First-principles data

Calculations on monoclinic Sn<sub>2</sub>AgNi<sub>3</sub>Sb (Cm) with DFT-HSE06 yield a volume per atom of 17.2 Å^3/atom.
Experimentally, unstrained PbO (Pbcm) has a volume of 19.08 Å³/atom (diffraction). With r²SCAN+D3(BJ), we obtain for massicot (PbO) (+1.6% [001] uniaxial strain) a volume per atom of 19.4 Å^3/atom.